First-principles data

[r2SCANh] beta-MgMoO4 [C2/m]: calculated widest gap in the density of states around EF = 4.954 eV, calculated HOMO-LUMO gap = 4.954 eV [measured: band gap = 4.97 eV (single crystal, optical absorption edge)]
[HSE06+D3(BJ)] CdI2-type SiS2: calculated widest gap in the density of states around EF = 2.216 eV, calculated HOMO-LUMO gap = 2.216 eV
[HSE06 hybrid DFT] BeZn3Se4 [P-43m], Sb_Zn center, substituted fraction x = 1/12 (remark: doubtful): calculated widest gap in the density of states around EF = 1.052 eV
[HISS+SOC] Hg3Zn3S4Se2 [Cm]: calculated widest gap in the density of states around EF = 1.628 eV, calculated HOMO-LUMO gap = 1.628 eV
[HSE06 hybrid DFT] Al6As5Sb [Pmm2]: calculated widest gap in the density of states around EF = 1.454 eV, calculated HOMO-LUMO gap = 1.454 eV
[HSE06 hybrid DFT] KAgSe [P4/nmm], neutral K vacancy, 24-atom cell: calculated widest gap in the density of states around EF = 1.433 eV, calculated HOMO-LUMO gap = 0.000 eV
[DFT-LDA] RbZn2BO3Br2 [R32], Hg substituting for Zn, 1 in 8: calculated widest gap in the density of states around EF = 3.187 eV, calculated HOMO-LUMO gap = 3.187 eV [measured: undoped RbZn2BO3Br2 (R32): optical gap = 5.79 eV (UV absorption edge)]
[r2SCAN+rVV10] CsPbI3 [Cmcm], V_Cs (q = 0) center, supercell of 30 atoms: calculated widest gap in the density of states around EF = 2.667 eV, calculated HOMO-LUMO gap = 0.000 eV
[GW (G0W0@r2SCAN)] NaCl-type GaN, Al_Ga center, 3.7% Al doping: calculated widest gap in the density of states around EF = 1.910 eV, calculated HOMO-LUMO gap = 1.910 eV [measured: undoped GaN (wurtzite, P63mc): band gap = 3.3 eV]
[HSE06 hybrid DFT] ordered In0.875Al0.125N [P3m1], V_N (q = 0) center (site 1 of 8), supercell of 48 atoms: calculated widest gap in the density of states around EF = 0.769 eV, calculated HOMO-LUMO gap = 0.000 eV
[HSE06 hybrid DFT] wurtzite-stannite Cu2CdSiS4, Mn_Si center, substituted fraction x = 1/4: calculated widest gap in the density of states around EF = 1.688 eV, calculated HOMO-LUMO gap = 0.000 eV, cell spin magnetic moment = 3 μB, largest on-site spin moment = 3.986 μB [measured: undoped Cu2CdSiS4 (orthorhombic, Pmn21): band gap = 2.45 eV]
[HSE06 hybrid DFT] alpha-NiMoO4 [C2/m], Cr substituting for Ni (site 2 of 2), 1 in 4: calculated widest gap in the density of states around EF = 2.947 eV, calculated HOMO-LUMO gap = 0.000 eV, cell spin magnetic moment = 8 μB, largest on-site spin moment = 2.753 μB [measured: undoped NiMoO4 (C2/m): optical gap = 2.81 eV (powder, UV-Vis diffuse reflectance)]
[DFT (PBEsol)] In6GaAlN8 [P3m1], He_i (q = 0) center, supercell of 32 atoms: calculated widest gap in the density of states around EF = 0.456 eV, calculated HOMO-LUMO gap = 0.456 eV
[HSE06 hybrid DFT] Ge5Si [P31m], In_Si center, substituted fraction x = 1/6: calculated widest gap in the density of states around EF = 0.346 eV, calculated HOMO-LUMO gap = 0.000 eV
[DFT (PBEsol)] Mg3Y2Si3N8 [Pm], Al substituting for Si (site 2 of 2), 1 in 6: calculated widest gap in the density of states around EF = 1.537 eV, calculated HOMO-LUMO gap = 0.000 eV
[HSE06 hybrid DFT] Lu2SiO5 [P21/c]: calculated widest gap in the density of states around EF = 6.281 eV, calculated HOMO-LUMO gap = 6.281 eV [measured: Lu2SiO5 (C2/c): optical gap = 6.6 eV (8 K)]
[HSE06 hybrid DFT] chalcopyrite CuInTe2, Co_Cu center, substituted fraction x = 1/8 (remark: doubtful): calculated widest gap in the density of states around EF = 0.349 eV, cell spin magnetic moment = 2 μB [measured: undoped CuInTe2 (I-42d): band gap = 0.96 eV (approximate)]
[DD-r2SCANH] α-TeO2 [P41212], Hf_Te center, substituted fraction x = 1/8: calculated widest gap in the density of states around EF = 4.512 eV, calculated HOMO-LUMO gap = 4.512 eV [measured: undoped TeO2 (α, P41212): optical gap = 3.75 eV]
[r2SCAN+D4] BaIn2O4 [P21/m], Si_In center (site 1 of 2), substituted fraction x = 1/8: calculated widest gap in the density of states around EF = 2.412 eV, calculated HOMO-LUMO gap = 0.000 eV [measured: undoped BaIn2O4 (monoclinic, P21/c): band gap = 2.8 eV (powder, diffuse reflectance)]
[HISS] Y2CI2, Hf substituting for Y in a sheet, 1 in 14: calculated widest gap in the density of states around EF = 1.416 eV, calculated HOMO-LUMO gap = 0.000 eV
[r2SCAN+rVV10] Hf3TiS4Se4, Te substituting for S (site 4 of 4) in a sheet, 1 in 12: calculated widest gap in the density of states around EF = 0.575 eV, calculated HOMO-LUMO gap = 0.575 eV
[RS-DDH] CaBiS2Cl [C2/m]: calculated widest gap in the density of states around EF = 3.153 eV, calculated HOMO-LUMO gap = 3.153 eV
[HSE06 hybrid DFT] Li2MnBr5 [Cm], Cd substituting for Mn, 1 in 4: calculated widest gap in the density of states around EF = 1.267 eV, calculated HOMO-LUMO gap = 0.751 eV, cell spin magnetic moment = 3 μB, largest on-site spin moment = 4.028 μB
[HSE06+SOC] KTlI2 [R-3m], Pb substituting for Tl, 1 in 7 (remark: doubtful: a hybrid seldom loses a moment, so this one has probably kept a false state from its start): calculated widest gap in the density of states around EF = 2.156 eV, calculated HOMO-LUMO gap = 0.951 eV, cell spin magnetic moment = 0.062 μB, largest on-site spin moment = 0.002 μB
[r2SCAN+rVV10] LuAlO3 [Imma], V_Lu (q = 0) center, supercell of 40 atoms: calculated widest gap in the density of states around EF = 4.864 eV, calculated HOMO-LUMO gap = 0.040 eV
[TM] SeS2 [P1], I_S center (site 1 of 4), 12.5% I doping (remark: doubtful: the cells may differ in a second way, such as a distortion that only some of them made, so their differences needn't come from the stated change): calculated widest gap in the density of states around EF = 0.249 eV, calculated HOMO-LUMO gap = 0.000 eV
[r2SCAN meta-GGA] monoclinic Ba2TiO4: calculated widest gap in the density of states around EF = 4.797 eV, calculated HOMO-LUMO gap = 4.797 eV
[HSE06 hybrid DFT] Mg3ZnSn2O8 [Imm2], Zn_Sn (q = 0) center, supercell of 28 atoms: calculated widest gap in the density of states around EF = 2.561 eV, calculated HOMO-LUMO gap = 0.000 eV, cell spin magnetic moment = 2 μB, largest on-site spin moment = 0.311 μB
[GAM] Ga3Al10Zn2P6As9 [Cm], distant dopant pair: calculated widest gap in the density of states around EF = 1.775 eV, calculated HOMO-LUMO gap = 0.000 eV
[HSE06 hybrid DFT] δ′-SrSiO3 [P21/c], Se_O center (site 3 of 6), substituted fraction x = 1/24: calculated widest gap in the density of states around EF = 5.393 eV, calculated HOMO-LUMO gap = 5.393 eV
[r2SCAN meta-GGA] black P [Cmce], Cl_P center, substituted fraction x = 1/24: calculated widest gap in the density of states around EF = 0.283 eV, calculated HOMO-LUMO gap = 0.000 eV [measured: undoped P (black phosphorus, Cmce): band gap = 0.3 eV (bulk)]
[LAK] ordered InP0.375As0.625 [R3m]: calculated widest gap in the density of states around EF = 0.786 eV, calculated HOMO-LUMO gap = 0.786 eV